DFT results

Cs2MoO4 (Fddd) was studied in DFT (PBE), where its net spin moment equals 0.00 Bohr magnetons per atom.
zircon-type LuPO4 was studied in DD-r2SCANH with spin-orbit coupling, where its calculated VBM–CBM gap equals 9.84 eV. When it is measured, the band gap is 8.27 eV (approximate value).
ZrTiBi (I4/mmm) was studied in r2SCAN meta-GGA, where its ρ_calc equals 8.85 g/cm^3, its cohesive energy of the solid equals 4.58 eV per atom and its density of states at the Fermi energy equals 0.63 per eV per atom.
Within HSE06 hybrid DFT, weberite-type Nd3NbO7 (Cmcm) is found to have a cell volume per atom of 14.3 Å³ per atom. Experiment gives Nd3NbO7 (Cmcm) a volume of 14.20 Å³/atom (diffraction).
Within r2SCAN meta-GGA, RaB2C2 (P4/mbm) is found to have a ρ_calc of 6.44 g/cm^3, a cohesive energy of the solid of 6.00 eV per atom and a density of states at the Fermi energy of 0.019 per eV per atom.
Within r2SCAN+U, Hg2MnF6 (P42/mnm) is found to have an enthalpy of formation of -2.03 eV per atom.
Y2Co5B4 (Fmmm) was studied in r2SCAN meta-GGA, where its cell volume per atom equals 11.2 Å³ per atom.
Within r2SCAN+U, Mn2WF7 (P-1) is found to have an enthalpy of formation of -2.70 eV per atom.
NaHSe (Cc) was studied in DD-r2SCANH with spin-orbit coupling, where its DD-r²SCANH direct–fundamental gap difference E_g,dir − E_g equals 0.00 eV.
Within r2SCAN+U, inverse spinel MgFe2O4 (Imma) is found to have a ρ_calc of 4.52 g/cm^3 and a formation energy with respect to competing phases of -20 meV per atom. As measured, MgFe2O4 (spinel, Fd-3m) has a density of 4.52 g/cm³ (X-ray density).
TbCoGa (Pnma) was studied in DFT (PBE) (remark: 4f moments left out), where its net spin moment equals 0.00 Bohr magnetons per atom.
FeO(OH) (Fdd2) was studied in r2SCAN+U, where its maximum local moment m_max equals 3.95 Bohr magnetons, its volume magnetization μ_0M equals 0.00 T and its energy of the lowest non-ferromagnetic order relative to the ferromagnetic state equals -176 meV per magnetic atom. Measurements on FeO(OH) (Pnma) find an ordered moment of 4.45 μB (powder, for Fe, neutron diffraction). Measurements on FeO(OH) (α, goethite, Pnma) find a saturation magnetisation of 0.0025 T (298 K, approximate, weak ferromagnetism of antiferromagnet).
Within DFT (PBEsol), Li4CoO4 (Cmcm) (compare: mixture) is found to have a V_0 (PBEsol) of 9.62 Å³ per atom, an E_form at the PBEsol level of -1.590 eV per atom and a maximum local magnetic moment (PBEsol) of 2.80 Bohr magnetons.
Na2VCl4 (Cmmm) was studied in r2SCAN+U (remark: the magnetic order is undecided), where its maximum local moment m_max equals 2.53 Bohr magnetons, its volume magnetization μ_0M equals 0.21 T and its energy of the lowest non-ferromagnetic order relative to the ferromagnetic state equals 0.0 meV per magnetic atom.
NiSeS (P2/m) (double counting: fixed, kelvin: 600) was studied in PBEsol+DMFT at 600 K with a fixed double counting, paramagnetic, where its band gap of the paramagnetic state from DMFT equals 0.0 eV, its mass enhancement m*/m from DFT+DMFT equals 2.0, its DMFT Sommerfeld coefficient per mole of formula units equals 11.5 mJ/(mol K²), its largest long-lived local moment along one axis in paramagnetic DMFT equals 0.5 Bohr magnetons and its max. local √⟨m_z²⟩ (DMFT) equals 1.12 Bohr magnetons.
Mn2PtBe2 (I4/mmm) was studied in r2SCAN+rVV10, where its enthalpy of formation equals -0.32 eV per atom.
Within r2SCAN meta-GGA, MnRuGa2 (Fm-3m) is found to have a net spin moment of 0.87 Bohr magnetons per atom.
Within r2SCAN meta-GGA, Rh2Al3 (P-3m1) is found to have an enthalpy of formation of -0.88 eV per atom.
Within r2SCAN meta-GGA, NiCo2VS4 (P-42m) (remark: the magnetic order is undecided) is found to have a net spin moment of 0.62 Bohr magnetons per atom.
Within r2SCAN+U fit to orders, Monte Carlo, Y2MnFeO6 (P21/c) (transition: Néel) is found to have a T_N (fit to magnetic configurations) of 159 K.
Within r2SCAN meta-GGA, SrIn3 (P63/mmc) is found to have a net spin moment of 0.00 Bohr magnetons per atom.
Bi2CuCoO6 (R3) was studied in r2SCAN+rVV10, where its net spin moment equals 0.20 Bohr magnetons per atom.
CsLiCdSe2 (P42/mmc) was studied in r2SCAN meta-GGA, where its ρ_calc equals 4.73 g/cm^3 and its cohesive energy of the solid equals 2.93 eV per atom.
Y3O4Br (Cmcm) was studied in r2SCAN+rVV10, where its cell volume per atom equals 17.1 Å³ per atom.
Cs2FeBr6 (Fm-3m) was studied in r2SCAN+U, where its cell volume per atom equals 34.1 Å³ per atom.
V3MnB2 (Amm2) was studied in r2SCAN meta-GGA, where its enthalpy of formation equals -0.61 eV per atom.
Within r2SCAN meta-GGA, Li2LuAg (Fm-3m) is found to have an enthalpy of formation of 0.07 eV per atom.
Within r2SCAN+rVV10, GdSiTe3 (R-3) is found to have a ρ_calc of 5.62 g/cm^3 and a cohesive energy of the solid of 4.19 eV per atom.
Within r2SCAN+rVV10, Hf3InN (Pm-3m) is found to have a ρ_calc of 12.61 g/cm^3, a formation energy with respect to competing phases of 165 meV per atom, a cohesive energy of the solid of 6.34 eV per atom and a density of states at the Fermi energy of 0.57 per eV per atom.
NaBeP (P-6m2) was studied in DD-r2SCANH, where its calculated VBM–CBM gap equals 1.73 eV.
NiMn(OH)6 (P1) was studied in r2SCAN+U+rVV10, where its calculated min. direct gap equals 2.49 eV.
Within DFT (PBE), La2Au2Bi (P4/mbm) is found to have a ρ_calc of 10.46 g/cm^3, a cohesive energy of the solid of 4.29 eV per atom and a density of states at the Fermi energy of 0.51 per eV per atom.